Computed values

crystal & space group & system & method & remark & average volume per atom [A^3/atom] & lab value \\
\hline
InGa$_3$Al$_2$N$_6$ & Cm, No. 8 & - & PET-OMat-S (machine-learned potential) & - & 12 & - \\
GeSb$_2$Te$_4$ & I$\bar{4}$m2, No. 119 & - & DFT-PBEsol & - & 31 & - \\
GaAlBN$_3$ & P3m1, No. 156 & at 12 GPa & PET-MAD-S 1.6 (machine-learned potential) & - & 9 & - \\
Mn6IrNiN2 & P4/mmm & - & DFT-PBE & - & 10 & - \\
MnRuPd$_2$ & Pmmm, No. 47 & - & DFT-PBE & not the ground state & 15 & - \\
CsCl-type PtMn & - & at 10 GPa & DFT-PBE & - & 14 & PtMn (P4/mmm) at ambient pressure: volume 13.79 Å³/atom (diffraction) \\
LiNbO3-type ZnGeO$_3$ & - & -2% biaxial strain in the (10-10) plane & DFT (LDA) & - & 9 & - \\
SrFeCO$_2$ & P4/mmm, No. 123 & -1.5% uniaxial strain along [001] & DFT-PBEsol & - & 11 & - \\
Mo$_2$SeTe$_3$ & P3m1, No. 156 & -1.5% biaxial strain in the (0001) plane & CHGNet 0.3.0+D3(BJ) (machine-learned potential) & - & 23 & - \\
SnPtSe$_4$ & C2/m, No. 12 & -2.4% biaxial strain in the (100) plane & PBE+D3(BJ) & - & 23 & - \\
LuInO$_3$ & Pnma, No. 62 & - & DFT-PBE & - & 13 & - \\
AsNbS$_4$ & I$\bar{4}$, No. 82 & - & PBE+D3(BJ) & - & 25 & - \\
Cs4InVP4 & I222 & - & MACE-MPA-0 (machine-learned potential) & - & 35 & - \\
PbTiO2Se & P4mm & - & SevenNet-l3i5 (machine-learned potential) & - & 18 & - \\
AlPb$_2$PS$_6$ & Fm$\bar{3}$m, No. 225 & - & DFT-PBEsol & - & 20 & - \\
MoP & P63/mmc & +1% biaxial strain in the (0001) plane & DFT (LDA) & - & 14 & unstrained MoP (P-6m2): volume 14.35 Å³/atom (diffraction) \\